compound & space group & system & measured & method & remark & result \\
\hline
Ga4AlN5 & C2/m & - & - & PBE & doubtful & mean electron mass 0.26 m_e \\
Mn2Ge2Se3Te & #6 & ε_[100] = -0.8%, uniaxial & - & rev-vdW-DF2 & - & density of states within about 0.2 eV of the Fermi level 0.283 states/eV per atom; spin polarisation near the Fermi level -16.18 %; largest spin moment on one atom 4.256 μB; energy relative to the unstrained cell 0.273 meV/atom; uniaxial stress, positive in tension -0.470 GPa \\
WMo2VS8 & #156 & (0001) in-plane biaxial strain of +3% & - & PBE+D3(BJ) & - & density of states within about 0.4 eV of the Fermi level 0.155 states/eV per atom; spin polarisation near the Fermi level -28.56 %; largest spin moment on one atom 0.748 μB; energy relative to the unstrained cell 24.70 meV/atom; mean in-plane stress, positive in tension 7.471 GPa \\
Li2Fe3TeO8 & #186 & pressure: 3 GPa & - & PBEsol & - & density of states within about 0.4 eV of the Fermi level 0.602 states/eV per atom; spin polarisation near the Fermi level -27.60 %; largest spin moment on one atom 3.283 μB \\
cubic perovskite SrNbO3 & #221 & uniaxially strained by -1.5% along [110], zero transverse strain & - & PBE & without LO-TO splitting & top optical phonon 614 cm-1 \\
CoFe & Cmmm & -0.5% uniaxial strain along [001] & unstrained CoFe (ordered CsCl type, Pm-3m): ordered moment = 3.05 μB (for Fe, approximate) & SCAN & - & density of states within about 0.2 eV of the Fermi level 0.487 states/eV per atom; mean Fermi velocity 5.725 10⁵ m/s; spin polarisation near the Fermi level -43.70 %; largest spin moment on one atom 2.778 μB; energy relative to the unstrained cell 0.486 meV/atom; uniaxial stress, positive in tension -1.549 GPa \\
NiAl2 & #12 & (001) in-plane biaxial strain of -2.25% & - & PBEsol & - & lattice constant a 12.52 Å; lattice constant b 2.773 Å; lattice constant c 4.523 Å; density 4.842 g/cm³; mean distance to the nearest neighbour 2.444 Å; shortest distance from Ni to its first shell of neighbours 2.435 Å \\
Zr2SnO3 & #187 & - & - & PW91 & - & density of states within about 0.2 eV of the Fermi level 0.524 states/eV per atom \\
hexagonal Li3Sb & - & - & volume = 19.88 Å³/atom (diffraction) & PET-OMat-S+D3(BJ) (machine-learned potential) & - & volume 18.2 Å³/atom \\
SrCaSTe & #160 & ε_[0001] = -2%, uniaxial & - & PBE & - & calculated smallest direct gap 2.381 eV \\
Heusler LiAg2Sn & - & - & a = 6.592 Å (293 K, diffraction) & PBEsol & - & lattice constant a 6.550 Å; density 8.070 g/cm³; mean distance to the nearest neighbour 2.836 Å \\
Ga3PAsSb & #44 & ε_[001] = -1.2%, uniaxial & - & PBE+D3 & - & mean electron mass 0.05 m_e \\